First-principles data

InNi2La2 [#127] by the RPA on formation and cohesion (on PBEsol's orbitals) (remark: from fcc In) -> formation energy by the RPA -0.39 eV per atom
MnFeF8 [C2/m], element: Li by r²SCAN+U -> mean binding energy of Li in the voids 6.68 eV per atom, mean voltage on filling with Li 6.68 V, swelling on filling with Li 12.2 %, Li atoms taken up per formula unit 1, energy above rivals once filled with Li 53 meV per atom
CdBa2As2 [#36] by HSEsol -> net magnetic moment 0.00 μB per atom
KHSO4 [Pna21] by DD-r²SCANH -> excess of the least direct gap over the band gap by DD-r2SCANH 0.03 eV
ScCuBaTe3 [#63] by HSEsol -> net magnetic moment 0.00 μB per atom
Ba4Ac2GeTe5 [P-3m1] by HSE06 -> calculated band gap 0.67 eV
RbAgO [I4/mmm] by HSE06 -> calculated least direct gap 2.89 eV
LiNbO3-type MgTiO3 [R3c] by r²SCANh -> formation energy -3.25 eV per atom [experimental value: MgTiO3 (R-3): formation enthalpy = -1570 kJ/mol, or -3.26 eV/atom (298 K, Kubaschewski's thermochemical tables)]
IrLaRbO6 [#216] by PBE -> net magnetic moment 0.00 μB per atom
Ga5Mn5Li2 [#123] by r²SCAN -> bulk modulus 61 GPa
PtNiLu2 [#38] by r²SCAN -> volume 19.7 Å³ per atom
NaLuPb [P63/mmc] by r²SCAN -> density 8.52 g/cm³, cohesive energy 3.14 eV/atom, states at Fermi level 0.075 per eV per atom
FeNb2P3 [#167] by PBE -> formation energy -0.62 eV per atom
Mo2ClF5 [#119] by r²SCAN+U -> largest atomic moment 1.72 μB, magnetisation 0.00 T, lead of parallel spins over the best other order -25.8 meV per magnetic atom
K2Te [#225] by HSE06 -> formation energy -1.15 eV per atom
Hg3F2 [#64] by HSE06 -> calculated band gap 1.53 eV
VBrCl [#109] by r²SCAN+U -> largest atomic moment 2.51 μB, magnetisation 0.00 T, lead of parallel spins over the best other order -15 meV per magnetic atom
FeLa3N5 [#140] by r²SCAN -> net magnetic moment 0.00 μB per atom
KU4O9(OH)3 [R3] by r²SCAN+U -> shear modulus 45.6 GPa, Young's modulus 103 GPa
HgTl2Te2 [#55] by HSE06 -> calculated band gap 0.30 eV
Li5BO4 [#109] by r²SCAN+rVV10 -> net magnetic moment 0.00 μB per atom
hexagonal FeInO3 [P63/mmc] by PBE -> net magnetic moment 0.00 μB per atom
TcF4 [Cmce] by a study of an altermagnet's splitting in HSE06 (with r²SCAN's k-mesh correction) (remark: from a coarse k-mesh) -> mean altermagnetic splitting in HSE06 0.016 eV
Bi2LuO4Br [#123] by vdW-DF-cx -> volume 16.8 Å³ per atom [experimental value: volume = 16.82 Å³/atom (diffraction)]
HgAgRb2F6 [#87] by r²SCAN -> net magnetic moment 0.00 μB per atom
Hf2NbTe2 [I4/mmm] by r²SCAN+rVV10 -> volume 24.0 Å³ per atom
MgSr2P2 [#72] by HSE06 -> volume 26.5 Å³ per atom
AlBO3 [#14] by r²SCAN -> density 3.69 g/cm³, cohesive energy 6.58 eV/atom
Be2BO3F [#167] by PBE -> calculated band gap 6.36 eV
ZnBeIr2 [#123] by r²SCAN -> volume 12.2 Å³ per atom
RbFe(SeO3)2 [P63mc] by r²SCAN+U -> volume 17.4 Å³ per atom
BePt2PdCa2 [#12] by PBEsol -> formation energy -0.79 eV per atom